Calculated properties

BaHg2As2 in I4/mmm, [110] axis strained uniaxially by +2.4%
functional: DFT (PBEsol)
mean transverse strain ε_trans: -0.748 %

BN in P-6m2, input structure in space group P-6m2
functional: HSE06 hybrid DFT
theoretical Eg: 5.7 eV
expt.: optical gap 6.04 eV (deep-UV cryogenic micro-photoluminescence of the exciton)

rock-salt BaO
functional: DFT (PBE)
volumetric mass density: 5.887 g/cm³
mean NN distance: 2.786 Å
length of lattice vector a: 5.572 Å
mean distance d_avg of the 6 nearest atoms from the Ba site: 2.786 Å
expt.: density 5.992 g/cm³ (rock salt, 298 K, X-ray density), a = 5.52 Å

CaIrO3-type Ga2O3
functional: MACE-MPA-0+D3(BJ) (machine-learned potential)
energy difference ΔE with respect to the C2/m phase: 238.5 meV/atom

fluorite-type ScH2
functional: r2SCAN meta-GGA
wavenumber of the lowest-lying optical phonon at the Brillouin zone centre (negative if imaginary): 997.4 1/cm

VNbAs2Cl2 in P2/m
functional: PET-OMat-S (machine-learned potential)
atomic volume: 21 Å3/atom

InAuSb2 in P3m1
functional: PET-MAD-S 1.6 (machine-learned potential)
K0: 51 GPa

NbWAl10 in P312, +3% biaxial strain in the (0001) plane
functional: rVV10
theoretical Eg: 0.0 eV

YScGaN3 in P3m1
functional: r2SCAN meta-GGA
atomic volume: 12 Å3/atom

Ga2AlAs3 in Imm2
functional: rSCAN
harmonic average of the effective mass of holes over crystal directions: 0.168 m₀

Sr3HfZr2O9 in P4/mmm
functional: r2SCAN meta-GGA
length of lattice vector a: 4.135 Å
cell length c: 12.41 Å
volumetric mass density: 6.009 g/cm³
mean NN distance: 2.233 Å
shortest bond length from Hf to its first coordination sphere: 2.046 Å
maximum first-shell bond length around hafnium: 2.068 Å

HfW2GeO8 in P4/mmm
functional: SevenNet-l3i5 (machine-learned potential)
atomic volume: 11 Å3/atom

InGaSe2 in P63mc
functional: PET-OMat-S+D3(BJ) (machine-learned potential)
single-crystal elastic constant C44: 8.81 GPa
isotropic Poisson ratio (VRH): 0.276

As2S3, 2D form, at the lattice parameters of As2Se3
functional: r2SCAN meta-GGA
theoretical minimum direct band gap: 0.921 eV

La4Zr3O12 in R-3
functional: TPSS
harmonic average of the effective mass of holes over crystal directions: 1.170 m₀

Mn2FeTe3 in R32, -2.25% biaxial strain parallel to (0001)
functional: r2SCAN meta-GGA
total magnetic moment per atom: 1.8 μB per atom

ZnFeO2 in P4/mmm
functional: HSE06 hybrid DFT
total magnetic moment per atom: 1.0 μB per atom

PbCdSeTe in R3m
functional: HSEsol
theoretical minimum direct band gap: 1.238 eV

ZnSe in P4/nmm, -1.5% biaxial strain parallel to (001)
functional: PBE+D3(BJ)
strain perpendicular to the (001) plane: 2.297 %

BaSc2ZrO6 in R32
functional: DFT (PBEsol)
length of lattice vector a: 5.683 Å
cell length c: 14.03 Å
volumetric mass density: 5.261 g/cm³
mean NN distance: 2.061 Å

Sr2TiCrTe6 in P-3m1
functional: MACE-MPA-0 (machine-learned potential)
remark: without LO-TO splitting
ω_max(Γ): 239 1/cm

NaYAsBr in R3m, at p = 6 GPa
functional: PET-OMAD-S (machine-learned potential)
wavenumber of the lowest-lying optical phonon at the Brillouin zone centre (negative if imaginary): 107.5 1/cm

Sc2InN3 in P-3m1
functional: DFT (PBE)
remark: without LO-TO splitting
ω_max(Γ): 601 1/cm

In3GaAs4 in P-43m
functional: DFT (PBE)
length of lattice vector a: 6.080 Å
volumetric mass density: 5.273 g/cm³
mean NN distance: 2.581 Å